First-principles data

compound & symmetry & case & measured & method & remark & result \\
\hline
CdZn2Se3 & P3m1 & (11-20) surface, 4.2 Å film & - & PBE & - & mean nearest-neighbour distance 2.439 Å; separation of the film's two opposite outermost atomic planes 2.775 Å; minimum interatomic distance 2.397 Å \\
In₂PSb & R3m, #160 & - & - & SevenNet-0 (machine-learned potential) & - & bulk modulus B_0 38 GPa \\
Hf₂TiS₆ & C2/m, #12 & nanosheet, thickness 1 layer & - & PBEsol & doubtful: it includes the strain energy of another functional's geometry & ΔH_f -1.56 eV atom⁻¹ \\
4H-GaSe & - & nanosheet, 2-layer & - & r2SCAN+D4 & - & conduction-band effective mass 0.16 m_0 \\
Li₆TeO₆ & R3̄, #148 & (101̄1) face, film 15.0 angstroms in thickness & - & HSE06@PBE & - & theoretical bandgap 4.36 eV \\
fcc Al & - & (110) face, film 12.8 angstroms in thickness & work function 4.23 eV ((110) face, recommended value from a review of measurements) & rSCAN & - & work function 4.27 eV \\
bcc Sr & - & (110) face, film 9.9 angstroms in thickness & Sr (fcc, Fm-3m): work function 2.74 eV (photoelectric) & LDA & - & work function 1.31 eV \\
tetragonal BaTiO₃ & - & - & a = 3.99 Å & PBE & - & a 3.985 Å; cell parameter along the c axis 4.203 Å \\
Ag2NiSn & P4/nmm & - & - & PBEsol & - & DOS within ~0.4 eV of E_F 0.471 states/eV per atom \\
SnSi₅C₆ & P3m1, #156 & C(Si)× (site 4 of 5), 36-site supercell, all Δμ = 0 relative to the elemental phases & - & PBE & - & defect formation energy 4.01 eV \\
low quartz (SiO₂) & - & (0001) face, film 9.1 angstroms in thickness & SiO2 (amorphous): electron affinity 0.9 eV (300 K, approximate) & PBEsol & - & electron affinity (EA) 4.66 eV \\
Pb₄SSe₂Te & C2/m, #12 & (100) face, film 14.2 angstroms in thickness & - & PBE0@PBE & - & electron affinity (EA) 3.81 eV \\